{"compound": "monoclinic AuCsAsS3", "space_group": "No. 12", "method": "r2SCAN+rVV10", "energy above hull [meV/atom]": 13, "cohesive energy [eV/atom]": 3.39, "density [g/cm³]": 4.92, "formation energy with spin-orbit coupling [eV/atom]": -0.565}
{"compound": "tetragonal Ir3Sc2Y", "space_group": "No. 123", "method": "DFT-r2SCAN", "colour CIELAB (L*)": 78, "colour CIELAB (a*)": 4, "colour CIELAB (b*)": 22, "colour CIELAB (C*)": 22}
{"compound": "monoclinic CdNa2Ge2S6", "space_group": "No. 9", "method": "r2SCAN shifted to the HSE06 gap", "onset of direct absorption at 1 per μm [eV]": 3.57, "computed onset above band gap [eV]": 0.14, "onset of direct absorption at 10 per μm [eV]": 4.01, "direct absorption at 589 nm [per μm]": 0.00, "efficiency of an ideal solar cell 0.5 μm thick by direct absorption [%]": 1.0}
{"compound": "tetragonal Au14CrMg", "space_group": "No. 123", "method": "DFT-r2SCAN", "states at the Fermi level per eV per atom of its element (Cr 3d)": 0.57, "states at the Fermi level per eV per atom of its element (Au 5d)": 0.085}
{"compound": "orthorhombic Zn6Rh", "space_group": "No. 65", "method": "DFT-r2SCAN", "states at the Fermi level [per eV per atom]": 0.34}
{"compound": "triclinic C12H23Al2NO", "space_group": "No. 2", "method": "r2SCAN+rVV10", "electron density of states mass [m_e]": 14, "effective density of conduction states at 300 K [per cm³]": 1.4e+21, "distance to the next conduction band [eV]": 0.00, "hole mass [m_e]": 9.4, "hole density of states mass [m_e]": 8.7, "effective density of valence states at 300 K [per cm³]": 6.4e+20}
{"compound": "B2 RuSc", "method": "DFT-r2SCAN", "electrons per atom (filled shells, Sc 3d)": 1.8, "band centre from the Fermi level (filled shells, Sc 3d) [eV]": -1.80, "electrons per atom (filled shells, Ru 4d)": 7.6, "band centre from the Fermi level (filled shells, Ru 4d) [eV]": -1.64}
{"compound": "monoclinic GaInF4", "space_group": "No. 15", "method": "DFT-r2SCAN", "mean Bader basin volume (In) [Å³]": 25.3, "mean Bader basin volume (Ga) [Å³]": 6.5, "mean Bader basin volume (F) [Å³]": 13.4}
{"compound": "monoclinic C15H12BrN3O", "space_group": "No. 4", "method": "r2SCAN+rVV10", "electron mass (along b) [m_e]": 3.0}
{"compound": "hexagonal CuCaGe", "space_group": "No. 194", "method": "DFT-r2SCAN", "volume [Å³ per atom]": 20.6, "experiment": "CuCaGe (Pna21): volume 19.46 Å³/atom (diffraction)"}
{"compound": "triclinic C32H40Cl4N2Pd", "space_group": "No. 2", "method": "r2SCAN + SOC", "r2SCAN gap with the coupling [eV]": 2.18}
{"compound": "monoclinic ULaRb2Te4", "space_group": "No. 10", "method": "DFT-HSE06", "computed least direct gap [eV]": 1.25}
{"compound": "orthorhombic Ir3Lu2Si5", "space_group": "No. 72", "method": "DFT-r2SCAN", "reflectance (450 nm) [%]": 38, "reflectance (550 nm) [%]": 38, "reflectance (633 nm) [%]": 44, "reflectance (650 nm) [%]": 45}
{"compound": "MgHfCo2", "space_group": "P4/mmm", "method": "DFT-r2SCAN", "wavelength (dip in reflectance) [nm]": 400, "reflectance (dip in reflectance) [%]": 41}
{"compound": "orthorhombic CsCmMo2O8", "space_group": "No. 49", "method": "DFT-r2SCAN", "sizes of spin moments (with spin-orbit coupling, Cm) [μB]": 6.25}
{"compound": "orthorhombic ZrSbSe", "space_group": "No. 71", "method": "DFT-r2SCAN", "wavelength (dip in reflectance) [nm]": 470, "reflectance (dip in reflectance) [%]": 43}